ordered CsI0.5Br0.5 (Fm-3m, No. 225) (+0.8% (001) biaxial strain) was studied in SevenNet-0 (machine-learned potential), where its cell volume per atom equals 47.8 Å^3/atom.

When unstrained K3TaO8 (I-42m) is measured, the highest zone-centre phonon is 833 cm⁻¹ (powder, room-temperature Raman). Within DFT (PBEsol), K3TaO8 (I-42m, No. 121) (-0.75% (001) biaxial strain) (remark: without LO-TO splitting) is found to have a highest optical phonon frequency at Γ of 901 cm⁻¹.

B3As2Sb (Imm2, No. 44) (keeping the B3P2Sb lattice) was studied in PET-MAD-S 1.6 (machine-learned potential), where its shear modulus (VRH average) equals 122.6 GPa, its Young's modulus (Voigt–Reuss–Hill average) equals 304.1 GPa, its Poisson's ratio (Voigt–Reuss–Hill average) equals 0.241, its polycrystalline P-wave velocity equals 7.587 km s⁻¹, its S-wave velocity of the polycrystalline material equals 4.434 km s⁻¹ and its θD^el equals 614.9 K.

In6P3As2Sb (P-4m2, No. 115) (P = 8 GPa) was studied in DFT (PBEsol), where its relative volume change equals -10.08 %.

W2Mo2BP (P21) was studied in DFT (r2SCAN), where its cell volume per atom equals 14.0 Å^3/atom.

W3SnSe8 (Pmm2, No. 25) was studied in rev-vdW-DF2, where its heat of formation equals -0.27 eV per atom.

InBNSb (Cm, No. 8) (P = 1.5 GPa) was studied in PBE+D3(BJ), where its largest In–ligand distance in the first coordination shell equals 2.366 Å and its relative volume change equals -4.282 %.

ordered NiSi0.25Ge0.75 (Pm, No. 6) was studied in DFT (r2SCAN), where its unit-cell edge length a equals 5.288 Å, its b lattice parameter equals 3.395 Å, its lattice parameter c equals 5.764 Å, its density ρ equals 7.714 g/cm^3, its mean nearest-neighbour distance equals 2.310 Å and its ∠(a, c) of the conventional cell equals 90.02 °.

Y3LaO6 (R3) was studied in rSCAN (remark: doubtful: it includes the strain energy of another functional's geometry), where its heat of formation equals -3.85 eV per atom.

ordered Zr0.25Ti0.75O2 (C222, No. 21) (+2.4% (010) biaxial strain) was studied in DFT (PBE), where its cell volume per atom equals 12.6 Å^3/atom.

Within PET-OMat-S (machine-learned potential), Ta2WMoC4 (Amm2) is found to have a heat of formation of -0.25 eV per atom.

Ta2MoCo9 (R-3m, No. 166) was studied in DFT (PBEsol), where its unit-cell edge length a equals 5.063 Å, its lattice parameter c equals 18.42 Å, its density ρ equals 12.04 g/cm^3, its mean nearest-neighbour distance equals 2.452 Å, its shortest bond length from Mo to its first coordination sphere equals 2.527 Å and its largest Mo–ligand distance in the first coordination shell equals 2.532 Å.